Computed values

| compound | symmetry | system | theory | cell volume per atom [Å³/atom] | lab value |
|---|---|---|---|---|---|
| NdNi2SbO6 | No. 176 | - | r²SCAN+U+rVV10 | 11.6 | - |
| PtGaAlO5 | No. 58 | - | r²SCAN | 12.3 | - |
| Heusler Rh2MnGe | - | - | r²SCAN | 13.8 | - |
| InGeO | No. 12 | - | r²SCAN | 21.4 | - |
| ZnNi3O4 | No. 139 | - | r²SCAN+U | 9.3 | - |
| V2O5 | No. 12 | - | r²SCAN+rVV10 | 12.3 | volume = 12.42 Å³/atom (diffraction) |
| Ba2MnF7 | No. 14 | - | r²SCAN+U | 16.1 | - |
| CaGa2WTe6 | P1 | - | r²SCAN | 33.0 | - |
| ZrGe3 | No. 51 | - | r²SCAN | 19.4 | - |
| Sr3Y2P4 | No. 139 | - | r²SCAN | 27.1 | - |
| CuCdSi3As5 | P1 | - | r²SCAN+rVV10 | 21.7 | - |
| Al3C | No. 147 | - | r²SCAN | 13.8 | - |
| W5AuBi | No. 99 | - | r²SCAN | 18.6 | - |
| La20Mn8AgC12Sb7 | No. 225 | - | GGA-PBEsol | 21.9 | - |
| Sn(OH)Br | No. 137 | - | r²SCAN+rVV10 | 22.4 | - |
| CuAuCdO | No. 129 | - | r²SCAN | 14.0 | - |
| Sr2Ga3Si4 | No. 36 | - | r²SCAN | 23.3 | - |
| Hf2TcPd | No. 225 | - | r²SCAN | 17.5 | - |
| Mn2Ru3Sn | No. 164 | - | r²SCAN | 14.5 | - |
| Mg5Rh6Sb | No. 71 | - | r²SCAN | 15.0 | - |
| La2ZrO5 | No. 59 | - | r²SCAN | 16.2 | - |
| Sr4ScO5 | No. 87 | - | r²SCAN | 18.3 | - |
| MnTiF6 | No. 148 | - | r²SCAN+U | 14.0 | - |
| Al2BiSb | No. 166 | - | r²SCAN+rVV10 | 31.0 | - |
| Zn5O4 | No. 156 | - | r²SCAN | 12.3 | - |
| MnCr2O4 | Fd-3m | - | r²SCAN | 10.6 | volume = 10.72 Å³/atom (diffraction) |
| Li3Pd12CuB2 | No. 8 | - | r²SCAN | 14.0 | - |
| V5PdSb3 | No. 193 | - | r²SCAN | 17.3 | - |
| HgGaAsPo | No. 156 | - | r²SCAN | 29.9 | - |
| ScInSb2 | Pm | no spin | r²SCAN+rVV10 | 29.5 | - |
| Ta(CN2)N | C2/m | - | r²SCAN+rVV10 | 13.3 | - |
| Hf3WN6 | No. 163 | - | r²SCAN | 12.4 | - |